Calculated properties

Q: What does Boltzmann equation in r2SCAN give for InHg<sub>2</sub>CuS<sub>4</sub> (space group Pmn2<sub>1</sub>) (remark: without scattering by electrons)?
A: The lattice thermal conductivity anisotropy ratio κ<sub>max</sub>/κ<sub>min</sub> at room temperature (BTE, r2SCAN) is 1.77, the minimum over directions of the r2SCAN lattice thermal conductivity (LTC) at room temperature is 0.96 W m⁻¹ K⁻¹ and the r2SCAN BTE lattice thermal conductivity at room temperature, averaged over x, y and z is 1.24 W m⁻¹ K⁻¹.

Task: estimate the DFT-r2SCAN result for AlGeO<sub>3</sub> (space group P-31m).
Answer: density 4.20 g/cm^3, energy above the lowest-energy combination of other phases 18 meV atom⁻¹ and cohesive energy 5.64 eV per atom

Q: What does r2SCAN+rVV10 give for Tl<sub>6</sub>Te<sub>3</sub>S (space group C2/m)?
A: The heat of formation is -0.30 eV per atom.

Task: estimate the r2SCAN+rVV10 result for GaNiLu (space group Pnma).
Answer: density 10.14 g/cm^3, energy above the lowest-energy combination of other phases -34 meV atom⁻¹, cohesive energy 4.86 eV per atom and total density of states (TDOS) at E<sub>F</sub> 0.54 per eV per atom

Q: What does r2SCAN+rVV10 give for ZnSiAsP (space group I2<sub>1</sub>2<sub>1</sub>2<sub>1</sub>)?
A: The V/N is 20.0 Å³/atom.

Task: estimate the DFT-r2SCAN result for La2IrAu (space group P21/m).
Answer: modulus of rigidity (G) 19 GPa and Young's modulus of elasticity 53 GPa

Task: estimate the DFT-r2SCAN result for CdBaO<sub>2</sub> (space group Pnma) (temperature: 300, carriers: electrons, doping: 19).
Answer: thermoelectric power factor (PF) anisotropy ratio, best/worst axis, with electron doping optimised for the best axis (AMSET, T = 300 K) 1.1, peak n-type ZT at room temperature with an assumed lattice thermal conductivity 0.09, conduction-band deformation potential 2.1 eV and electronic relative permittivity ε<sub>el</sub> provided to AMSET 4.6

Q: What does DFT-r2SCAN give for Al<sub>4</sub>Co<sub>5</sub>Mn (space group P4/mmm) (remark: the magnetic order is undecided)?
A: The maximum magnetic moment on an individual atom is 3.16 Bohr magnetons, the saturation magnetization is 0.49 T, the absolute spin polarisation at the Fermi level is 41 % and the energy by which FM order is favored over the best competing order is 0.0 meV per magnetic atom.

Q: What does DFT-r2SCAN give for InY<sub>3</sub>S<sub>6</sub> (space group R3)?
A: The lattice contribution to the thermal conductivity at room temperature, maximized over direction (Boltzmann equation, r2SCAN functional) is 3.19 W m⁻¹ K⁻¹.

Q: What does r2SCAN+rVV10 give for Pb<sub>2</sub>Pd<sub>3</sub>Sb (space group P6<sub>3</sub>/mmc)?
A: The net spin moment is 0.00 μB/atom.

Q: What does DFT-r2SCAN give for B20 AlPt (space group P2<sub>1</sub>3)?
A: The net spin moment is 0.00 μB/atom.

Q: What does DFT-r2SCAN give for Ba2CdGe3 (space group C2/m)?
A: The minimum Grüneisen parameter of zone-center modes above 50 cm⁻¹ is 0.40, the mode Grüneisen parameter of the highest-frequency zone-center phonon is 1.36, the dω/dP of the highest-frequency Γ-point mode is 6.94 cm⁻¹ per GPa, the frequency of the highest optical mode at q = 0 neglecting LO–TO splitting is 217 1/cm, the pressure slope dν/dP of the highest-wavenumber Raman band is 6.94 cm⁻¹ per GPa and the bulk modulus from hydrostatic compression is 43 GPa.

Q: What does DFT-r2SCAN give for Ta<sub>4</sub>TiRa<sub>3</sub>O<sub>15</sub> (space group Pc)?
A: The heat of formation is -3.25 eV per atom.

Q: What does DFT-r2SCAN give for Hf<sub>4</sub>CO (space group P2<sub>1</sub>/c)?
A: The heat of formation is -1.32 eV per atom.

Task: estimate the DFT-r2SCAN result for FeCu<sub>3</sub>Na<sub>4</sub>O<sub>8</sub> (space group R-3m).
Answer: modulus of rigidity (G) 79 GPa and Young's modulus of elasticity 197 GPa

Q: What does Boltzmann equation in r2SCAN give for GaCaP (space group Pnma)?
A: The relative coherence contribution to the lattice thermal conductivity at room temperature (BTE, r2SCAN) is 5.31 % and the mean phonon Γ/ω (r2SCAN, 300 K) is 2.2 %.

Q: What does DFT-r2SCAN give for the (111) surface of Cu2Se3 (space group Fdd2)?
A: The surface energy σ is 0.09 J/m^2.

Task: estimate the DFT-HSE06 result for potassium tetrafluoromanganate(III) (space group P4/mmm).
Answer: heat of formation -2.82 eV per atom

Q: What does DFT-r2SCAN give for gallium phosphate (space group I-4)?
A: The density is 3.07 g/cm^3, the energy above the lowest-energy combination of other phases is 7 meV atom⁻¹ and the cohesive energy is 5.21 eV per atom.
Experiment gives GaPO4 (P3121) a density of 3570 kg/m³.

Q: What does DFT-r2SCAN give for pyrite-type CdSe<sub>2</sub> (space group Pa-3)?
A: The heat of formation is -0.47 eV per atom.

Task: estimate the DFT-r2SCAN result for Au<sub>2</sub>La<sub>5</sub> (space group C2/c).
Answer: modulus of rigidity (G) 13 GPa and Young's modulus of elasticity 35 GPa

Q: What does DFT-r2SCAN give for Cr<sub>2</sub>Ca<sub>5</sub>N<sub>7</sub> (space group P-1)?
A: The heat of formation is -1.18 eV per atom.

Task: estimate the r2SCAN+rVV10 result for tricalcium aluminate (space group R-3).
Answer: V/N 13.6 Å³/atom
Experimentally, Ca3Al2O6 (Pm-3m) has a volume of 13.43 Å³/atom (diffraction).

Q: What does G0W0@r2SCAN give for Al<sub>2</sub>ZnRh<sub>3</sub> (space group P4/mmm)?
A: The hot-electron lifetime at 2 eV (G0W0) is 9.9 fs, the G₀W₀ IMFP for 2 eV electrons is 8.6 nm, the G₀W₀ IMFP for 5 eV electrons is 2.1 nm, the hot-hole lifetime at 2 eV (G0W0) is 10.2 fs and the inelastic scattering length of holes at 2 eV in the G0W0 approximation is 3.09 nm.